Calculated properties

formula; space group; system; functional; remark; result; experimental value
ZrTi2N2O; I4mm; -; DFT-PBE; -; DOS within ~0.2 eV of EF 0.524 states/eV per atom; -
WMoS2Te2; P-6m2; -; DFT (LDA); -; K0 54 GPa; -
PtPd2GaAl2; Cmmm; -; WC; -; DOS at the Fermi level 0.317 states/eV per atom; -
TiSiC2; P3m1; -; PET-OMat-S (machine-learned potential); without LO-TO splitting; top zone-centre optical mode 808 cm-1; -
GaAl2BN4; P3m1; -; PET-OMAD-S (machine-learned potential); -; "Voigt–Reuss–Hill shear modulus 84.94 GPa; E_Hill 225.0 GPa; elastic modulus C11 308.8 GPa; elastic modulus C12 194.3 GPa; elastic modulus C13 113.8 GPa; elastic modulus C33 465.2 GPa"; -
CsTlBrF2; Imm2; +2% uniaxial strain along [001], other dimensions held; DFT-PBE; -; "average nearest-neighbor distance 2.563 angstrom; minimum first-shell distance around F 2.219 angstrom; longest F–X distance (X = first-shell neighbor) 2.254 angstrom"; -
La4TeS3O4; Cm; -0.5% biaxial strain in the (100) plane; DFT-PBE; -; "lattice constant a 6.060 angstrom; lattice constant b 13.52 angstrom; cell length c 6.031 angstrom; crystallographic density Dx 5.668 g cm⁻³; average nearest-neighbor distance 2.351 angstrom; minimum first-shell distance around S 2.138 angstrom"; -
Ti2CN; P4/mmm; -; DFT-PBE; -; frequency of the lowest Γ-point optical mode (negative values denote imaginary frequencies) 290.4 cm-1; -
HfNbO4; I41/amd; -; DFT (LDA); doubtful; DOS within ~0.4 eV of EF 0.619 states/eV per atom; -
In2AlP3; P3m1; -; DFT-PBEsol; -; "elastic modulus C33 138.0 GPa; elastic modulus C44 31.23 GPa; polycrystalline Poisson's ratio ν (Hill average) 0.288; empirical Vickers hardness estimate 5.399 GPa; polycrystalline longitudinal sound velocity 5.419 km/s; polycrystalline shear wave velocity 2.957 km/s"; -
rock-salt rubidium chloride; Fm-3m; at 1.5 GPa; DFT-r2SCAN; without LO-TO splitting; top zone-centre optical mode 140 cm-1; RbCl (Fm-3m): highest zone-centre phonon 118 cm⁻¹ (film, far-infrared transmission)
MnP-type platinum silicide; -; -2.4% biaxial strain in the (001) plane; TPSS; -; DOS within ~0.2 eV of EF 0.259 states/eV per atom; -
AuCdPb8; C222; on the lattice of AuCdIn8; DFT-PBEsol; -; "average nearest-neighbor distance 2.840 angstrom; average Pb-site bond length (4 nearest neighbors) 2.948 angstrom"; -
Si3As4; P31c; -; DFT-PBEsol; without LO-TO splitting; top zone-centre optical mode 417 cm-1; -
ZrTi2CrC4; C2/m; +1% biaxial strain in the (001) plane; DFT-PBEsol; -; net magnetization 0.16 μB per atom; -
2H-tin disulfide; -; +4.5% shear strain between [11-20] and [1-100]; PBE0; -; calculated electronic band gap 2.43 eV; unstrained SnS2 (berndtite, P-3m1): band gap 2.1 eV